DFT-r2SCAN predicts that CdMg4SeTe4 in Imm2 has a bulk modulus of 40 GPa.
rVV10 gives C6H2Br2N2O in P2_12_12_1, orthorhombic (at 2 GPa) an average volume per atom of 12.5 Å^3/atom. Measurements on C6H2Br2N2O (P212121) at ambient pressure find a volume of 13.87 Å³/atom (200 K, diffraction).
r²SCAN+rVV10 predicts that Ta2SnTe6 in C2/m, monoclinic has an average volume per atom of 29.4 Å^3/atom.
DFT-PBEsol gives GdPdBi in P4/nmm, tetragonal an average volume per atom of 26.3 Å^3/atom.
DFT-PBEsol gives SrMnZnAs in P4/nmm, tetragonal a density of states within about 0.2 eV of the Fermi energy of 0.572 states/eV per atom, a DOS spin polarization near E_F of -12.53 %, a G_H of 19.99 GPa, an aggregate Young's modulus Y (VRH) of 53.74 GPa, a c11 of 94.97 GPa and a c12 of 48.17 GPa.
HSE12s predicts that CrPd6Au2 in C2/m, monoclinic (remark: not the ground state) has an average volume per atom of 15.7 Å^3/atom.
EAM (force field) predicts that Mo2Co3Al in P6_3/mmc, hexagonal has a bulk modulus of 160 GPa.
DFT-PBEsol predicts that Na2IrF6 in P-31m, trigonal (+1% biaxial strain in the (0001) plane, other dimensions held) has a density of states within about 0.2 eV of the Fermi energy of 0.841 states/eV per atom, a DOS spin polarization near E_F of -98.07 %, a maximum atom-resolved spin moment of 0.554 μ_B, a strain energy of 0.794 meV/atom and a half-trace of the in-plane stress tensor (compression negative) of 0.890 GPa.
PET-MAD-S 1.6 (machine-learned potential) predicts that LaZnSb in P6_3/mmc, hexagonal (remark: doubtful: it relaxed to a cell whose proportions differ from the given one's by over 8%) has a c44 of 39.59 GPa, a Poisson's ratio ν_H in the Hill approximation of 0.288, a longitudinal wave speed c_L in a polycrystal of 3.592 km s⁻¹, an isotropic aggregate V_S of 1.960 km s⁻¹ and a Θ_D (elastic) of 219.7 K.
SevenNet-0 (machine-learned potential) predicts that Cs2N3I in P4/mbm (on the lattice of Cs2N3Br) has a bulk modulus of 14 GPa.
PET-OMat-S (machine-learned potential) predicts that orthorhombic MnAl6 (-1.6% uniaxial strain along [010]) has a strain energy of 1.867 meV/atom and a uniaxial stress (tension positive) of -2.417 GPa.
DFT-PBEsol gives In2WO6 in C2/m, monoclinic (on the lattice of Bi2WO6) an avg. NN distance r_NN of 2.007 Å and an average distance from the In site to the atoms in its nearest-neighbour shell of 2.439 Å.
MN15-L gives Ti5TaSiC3 in P3m1 a density of states within about 0.2 eV of the Fermi energy of 0.625 states/eV per atom.
HSEsol gives W3Te4 in P63/m an average volume per atom of 23.1 Å^3/atom.
DFT-PBEsol predicts that YFeC2 in P4/nmm, tetragonal (on the lattice of LuFeC2) has a density of states within about 0.2 eV of the Fermi energy of 0.505 states/eV per atom, a DOS spin polarization near E_F of -40.49 %, a maximum atom-resolved spin moment of 0.818 μ_B, a magnetocrystalline anisotropy energy (positive for an easy axis) of 0.003 meV/atom, a magneto-crystalline anisotropy energy (MAE) per volume (positive values favour an easy axis) of 0.038 MJ/m³ and an orbital part of the moment on the most strongly magnetic element of 0.020 μ_B.
DFT (LDA) predicts that Sc2ZrPd in P4/mmm, tetragonal (+0.5% biaxial strain in the (001) plane) (remark: doubtful: the average over energy may be far from the value at the Fermi level itself, and can even change the other way) has a density of states within about 0.2 eV of the Fermi energy of 1.150 states/eV per atom.
DFT-HSE06 gives CoAu4Cu3 in Pmmm, orthorhombic (remark: doubtful: the cell isn't fully relaxed) an enthalpy of formation of -0.07 eV atom⁻¹.
PBEsol+U predicts that LiScO2 in R-3m, rhombohedral has a calculated VBM–CBM gap of 3.78 eV.
DFT (LDA) predicts that Y4C3 in I-43d (at 1.5 GPa) has a calculated smallest direct gap of 0.184 eV.
DFT-r2SCAN gives Ag2HgGeSe4 in Pmn2_1, orthorhombic a mass density of 6.290 g/cm3, an avg. NN distance r_NN of 2.472 Å, an a-axis length of 8.243 Å, a lattice constant b of 7.372 Å, a lattice constant c of 6.993 Å and a ⟨d_NN⟩ (Ge site, 4-fold coordination) of 2.384 Å.
WC gives FeCo5Ga2 in I4/mmm, tetragonal a magnetic moment per atom of 1.11 μB per atom.
DFT-r2SCAN predicts that LiAs3O8 in C2/m, monoclinic (+1.5% biaxial strain in the (001) plane) has a CBM effective mass of 0.52 mₑ.
DFT-PBEsol predicts that FeCu2Al4 in I4/mmm has an enthalpy of formation of -0.26 eV atom⁻¹.
LDA+U predicts that Li8SnSiO8 in Amm2, orthorhombic has a calculated smallest direct gap of 3.386 eV.
DFT-r2SCAN gives Rb3AlF6 in I4/mmm an enthalpy of formation of -3.36 eV atom⁻¹.
DFT-PBEsol predicts that rhombohedral CoLa2MnO6 has a density of states within about 0.2 eV of the Fermi energy of 0.530 states/eV per atom, a DOS spin polarization near E_F of -84.56 %, a G_H of 50.63 GPa, an aggregate Young's modulus Y (VRH) of 138.8 GPa, a c11 of 246.0 GPa and a c12 of 162.6 GPa.
DFT-HSE06 gives Ta8Co in I4/mmm, tetragonal (-1% biaxial strain in the (001) plane) a density of states within about 0.2 eV of the Fermi energy of 0.648 states/eV per atom, a strain energy of 2.958 meV/atom and a half-trace of the in-plane stress tensor (compression negative) of -3.118 GPa.
rMS-RPBEl gives BaMoSe3 in Pm-3m, cubic an enthalpy of formation of -0.76 eV atom⁻¹.
DFT-r2SCAN gives AgSi2Sb2As in Cc, monoclinic an enthalpy of formation of 0.15 eV atom⁻¹.
rev-vdW-DF2 predicts that PbTeS4 in P2/m, monoclinic has a density of states within about 0.2 eV of the Fermi energy of 0.299 states/eV per atom, a G_H of 9.78 GPa, an aggregate Young's modulus Y (VRH) of 26.61 GPa and a Poisson's ratio ν_H in the Hill approximation of 0.361.
DFT-r2SCAN predicts that TaNbNiAl in F-43m, cubic has an average volume per atom of 15.4 Å^3/atom.
SevenNet-l3i5 (machine-learned potential) gives Au3AgPb4 in R3m, rhombohedral an average volume per atom of 25.4 Å^3/atom.